DFT results

- ZrNb3O8 [I-42m, No. 121], +1.5% biaxial strain parallel to (110), zero out-of-plane strain: DFT (PBEsol) strain energy per atom 3.980 meV atom⁻¹, average in-plane stress (tensile positive) 4.538 GPa
- Al2WTi [Pmmm, No. 47]: EAM (force field) G_H 21.15 GPa, aggregate Young's modulus Y (VRH) 59.82 GPa, Poisson's ratio (Voigt–Reuss–Hill average) 0.414, longitudinal sound speed in the polycrystalline material 4.606 km s⁻¹, S-wave velocity of the polycrystalline material 1.762 km s⁻¹, Debye temperature from elastic wave velocities 229.6 K
- CuP2VSe6 [C2]: MACE-MPA-0 (machine-learned potential) (remark: doubtful: it includes the strain energy of another functional's geometry) formation energy per atom -0.25 eV per atom
- Pt2Mn4C [Fd-3m, No. 227]: DFT (PBE) atomic volume 13.2 A^3/atom
- V2Sb2Fe2O9 [P2_1/c, No. 14]: PBE+U atomic volume 14.0 A^3/atom
- HgS [P63mc], -2% uniaxial strain along [11-20]: Stillinger-Weber (force field) atomic volume 25.0 A^3/atom; vs expt.: unstrained HgS (F-43m): volume = 25.05 Å³/atom (diffraction)
- TiSiC2 [P6_3mc, No. 186]: DFT (PBEsol) orientationally averaged effective hole mass (harmonic average) 0.734 m_e
- GaIn5N6 [Pmm2, No. 25], +4.5% biaxial strain parallel to (001), zero out-of-plane strain: GFN1-xTB (tight binding) strain energy per atom 33.30 meV atom⁻¹, average in-plane stress (tensile positive) 6.532 GPa
- NbSSe [P-6m2, No. 187], +1.5% equibiaxial strain in (0001): PBE+D3(BJ) a-axis length 3.408 Å, unit cell dimension c 23.59 Å, mass per unit volume 5.706 g/cm³, average nearest-neighbour interatomic distance 2.537 Å, shortest Se nearest-neighbour distance 2.589 Å, d_max from Se to its first coordination shell 2.591 Å
- GaScO3 [R32, No. 155], ordered, space group R32, 12% unlike pairs: r2SCAN meta-GGA (remark: doubtful: it includes the strain energy of another functional's geometry) formation energy per atom -2.95 eV per atom
- HgZnSeTe [R3m]: SevenNet-l3i5 (machine-learned potential) formation energy per atom -0.33 eV per atom
- spinel magnesium thiochromite: HSE06 hybrid DFT net magnetic moment μ 0.86 μ_B/atom